Simulation summary

crystal  space group  case  method  remark  volume per atom [Å³ per atom]  measured
ZnMgAs2O7  C2  ordered, space group C2, 33% unlike pairs  DFT (PBEsol)  doubtful: the cells may differ in a second way, such as a distortion that only some of them made, so their differences needn't come from the stated change  11.8  -
barium dichloride  Pnma  -  PBEsol+D3(BJ)  -  27.3  volume = 29.24 Å³/atom (diffraction)
Mo2NbTaP4  Pmm2  -  DFT (PBE)  -  15.2  -
NbFe2BaO6  R3  -  DFT (PBEsol)  -  12.1  -
NiCo2Si6  Immm  ε_[001] = +1%, uniaxial  MACE-MPA-0 (machine-learned potential)  -  13.1  -
WNbS4  P-6m2  ε_biax = +1% in the (0001) plane  PBE+D3(BJ)  -  18.3  -
CuNiCo  I4mm  -  EAM (force field)  -  11.3  -
ZrTiPb2O6  Amm2  -  MACE-MPA-0 (machine-learned potential)  doubtful: it relaxed to a cell whose proportions differ from the given one's by over 8%  14.9  -
δ′-dititanium nitride  I4_1/amd  ε_biax = -1% in the (100) plane  GFN1-xTB (tight binding)  -  12.2  unstrained Ti2N (I41/amd): volume = 12.58 Å³/atom (diffraction)
Li3N  P6/mmm  +1% biaxial strain in the (0001) plane  DFT (PBE)  -  11.3  unstrained Li3N (P6/mmm): volume = 11.36 Å³/atom (diffraction)
ZnCu  R-3m  -  DFT (PBE)  -  13.0  ZnCu (Pm-3m): volume = 12.77 Å³/atom (diffraction)
VTaC2  R-3m  -  WC  -  10.0  -
NbHfBa2O6  P4/mmm  -  DFT (PBEsol)  -  14.0  -
Mg6SeTe5  Cmmm  +2.4% biaxial strain in the (001) plane  PBEsol+D3(BJ)  -  24.6  -
strontium aluminum niobate  P4/mmm  -  DFT (PBE)  -  12.3  -
Ga3InSeS3  P3m1  ε_[0001] = -3%, uniaxial  optB88-vdW  -  24.1  -
bct elemental tin  I4/mmm  -  r2SCAN meta-GGA  -  26.9  volume = 29.51 Å³/atom (diffraction)
NbBiBr8  C2/m  ε_biax = -1.5% in the (001) plane  DFT-LDA  -  27.5  -
alpha-disodium disulfide  -  pressurized to 1 GPa  PET-OMAD-S (machine-learned potential)  -  21.4  NaS (R-3m) at ambient pressure: volume = 26.23 Å³/atom (diffraction)
ordered Zr0.5Ti0.5O2  I4_1/amd  ε_biax = +1% in the (100) plane  rigid-ion Morse (force field)  -  12.5  -
carborundum  P6_3/mmc  ε_[11-20] = -1%, uniaxial  DFT-LDA  -  8.2  unstrained SiC (R3m): volume = 10.33 Å³/atom (diffraction)
Zn3InGaO6  R3m  -  MACE-MPA-0+D3(BJ) (machine-learned potential)  -  12.1  -
In2ScYN4  Cm  -  DFT (PBE)  -  13.1  -
ordered Hf0.5Zr0.5O2  P-4m2  -  AM05  -  11.1  -